Task: estimate the r²SCAN result for MgV2O4 in I41/a.
Answer: net magnetic moment μ 0.57 μ_B/atom

Task: estimate the LAK result for NbSiC<sub>2</sub> in P6<sub>3</sub>mc, #186.
Answer: electronic density of states near the Fermi level (within about 0.2 eV) 0.407 states/eV per atom

Task: estimate the PBE result for iron (Fe) in I4/mmm, #139 (-1.6% uniaxial strain along [100]).
Answer: electronic density of states near the Fermi level (within about 0.4 eV) 1.238 states/eV per atom, largest atomic spin magnetic moment 1.564 μ_B, elastic strain energy 4.595 meV per atom and axial stress under uniaxial loading (tensile positive) -8.750 GPa
Experimentally, unstrained Fe (γ (fcc), Fm-3m) has an ordered moment of 0.7 μB (for Fe, approximate, metastable γ-Fe at low temperature).

Q: What does LDA give for Mn2Fe5CoB4 in Pm?
A: The unit cell dimension a is 4.961 Å, the lattice parameter b is 4.012 Å, the c-axis lattice parameter is 4.971 Å, the D<sub>calc</sub> is 8.245 g/cm^3, the average nearest-neighbor distance is 2.075 Å and the β angle of the conventional unit cell is 90.54 degrees.

Q: What does PBE give for L10 iron palladium in P4/mmm, #123?
A: The ħω_p,c is 6.292 eV, the bulk resistivity × MFP, directional mean is 8.066 10⁻¹⁶ Ω m², the in-plane ρ<sub>0</sub> × λ (⊥ c) is 7.604 10⁻¹⁶ Ω m² and the c-axis resistivity–mean free path product is 9.181 10⁻¹⁶ Ω m².

Q: What does PBEsol give for Ba<sub>2</sub>LaNbO<sub>6</sub> in C2/m, #12 (-3% biaxial strain in the (001) plane)?
A: The unit cell dimension a is 10.14 Å, the lattice parameter b is 5.866 Å, the c-axis lattice parameter is 6.201 Å, the D<sub>calc</sub> is 6.484 g/cm^3, the average nearest-neighbor distance is 2.164 Å and the shortest O–neighbor distance in the first coordination shell is 1.983 Å.

Q: What does MACE-MPA-0 (machine-learned potential) give for B2 RuGa?
A: The formation energy is -0.30 eV per atom.
Experimentally, it has a formation enthalpy of -70.8 kJ/mol (give or take 0.024, by direct synthesis calorimetry).

Q: What does PBEsol give for Zr<sub>2</sub>AgC in P6<sub>3</sub>/mmc, #194?
A: The calculated band gap is 0.00 eV.

Q: What does PET-OMat-S (machine-learned potential) give for Cu2InAlSe4 in I-4 (-3% uniaxial strain along [100])?
A: The atomic volume is 23.5 Å³ per atom.

Q: What does r²SCAN give for FeB-type hafnium monosilicide (-2% uniaxial strain along [100])?
A: The atomic volume is 16.7 Å³ per atom.
When unstrained HfSi (Pnma) is measured, the volume is 16.97 Å³/atom (diffraction).

Task: estimate the r²SCAN result for In<sub>2</sub>TeN in R-3m, #166.
Answer: D<sub>calc</sub> 7.549 g/cm^3, average nearest-neighbor distance 2.630 Å, unit cell dimension a 3.803 Å, c-axis lattice parameter 19.56 Å and mean N-site bond distance (CN = 6) 2.504 Å

Task: estimate the LDA result for body-centered tetragonal tin in I4/mmm, #139 (-1.2% uniaxial strain along [100]).
Answer: calculated band gap 0.00 eV
Measurements on unstrained Sn (α (gray tin)) find a band gap of 0.0 eV.

Q: What does r2SCAN+rVV10 give for In<sub>3</sub>GaPSb<sub>3</sub> in Pmm2, #25 (+3.6% uniaxial strain along [001]) (remark: doubtful)?
A: The elastic strain energy is 5.316 meV per atom.

Task: estimate the HSE06@PBE result for 2H-silicon carbide in P6<sub>3</sub>mc, #186 (-1% uniaxial strain along [0001]).
Answer: calculated band gap 3.29 eV
Experiment gives unstrained SiC (2H, P63mc) a band gap of 3.2 eV.

Q: What does LDA give for β-BiI in C2/m?
A: The calculated direct band gap is 0.443 eV.
As measured, it has a band gap of 0.14 eV (ARPES on cleaved).

Q: What does PBEsol give for CoPd in P-6m2, #187?
A: The unit cell dimension a is 2.652 Å, the c-axis lattice parameter is 4.186 Å, the D<sub>calc</sub> is 10.77 g/cm^3, the average nearest-neighbor distance is 2.593 Å, the shortest Pd–neighbor distance in the first coordination shell is 2.593 Å and the largest Pd–ligand distance in the first coordination shell is 2.652 Å.

Q: What does GFN1-xTB (tight binding) give for GaB<sub>3</sub>N<sub>2</sub>P<sub>2</sub> in Imm2, #44 (remark: without LO-TO splitting)?
A: The highest Γ-point phonon frequency is 1209 1/cm.

Task: estimate the PBE result for Li<sub>2</sub>TaNbO<sub>6</sub> in C2/m, #12.
Answer: D<sub>calc</sub> 5.076 g/cm^3, average nearest-neighbor distance 1.982 Å, unit cell dimension a 5.099 Å, lattice parameter b 9.727 Å, c-axis lattice parameter 10.29 Å and β angle of the conventional unit cell 100.4 degrees

Task: estimate the PBE+D3(BJ) result for 1T-tin diselenide in P-3m1, #164 (+1.5% uniaxial strain along [11-20]).
Answer: elastic strain energy 1.515 meV per atom and axial stress under uniaxial loading (tensile positive) 1.249 GPa

Task: estimate the PBE result for YScAlN<sub>3</sub> in Imm2, #44 (remark: doubtful).
Answer: CBM effective mass 0.30 m₀

Q: What does PBE give for Cu<sub>2</sub>InGaO<sub>4</sub> in P-3m1, #164 (remark: without LO-TO splitting)?
A: The highest Γ-point phonon frequency is 692 1/cm.

Task: estimate the LDA result for Cu3GeO4 in Cm (remark: doubtful: it includes the strain energy of another functional's geometry).
Answer: formation energy -0.73 eV per atom

Task: estimate the SCAN result for Sc3Ti2N3O4 in I-4m2.
Answer: CBM effective mass 0.82 m₀

Q: What does PBE+D4 give for Cd<sub>3</sub>S<sub>2</sub>Se in C2, #5?
A: The formation energy is -0.58 eV per atom.